Calculated properties

When Mg2PN3 (Cmc21) is measured, the band gap is 5.0 eV (powder, diffuse reflectance). wurtzite-derived Mg2PN3 was studied in hybrid DFT (HSE06), where its calculated widest gap near the Fermi level equals 5.080 eV and its calculated gap between filled and empty levels equals 5.080 eV.
Carbon replacing gallium (C_Ga) (5-fold site) in Ga2GeO5 [Pnnm, #58] (1 in every 8 substituted) was studied in DFT-PBEsol (remark: doubtful), where its calculated widest gap near the Fermi level equals 1.486 eV.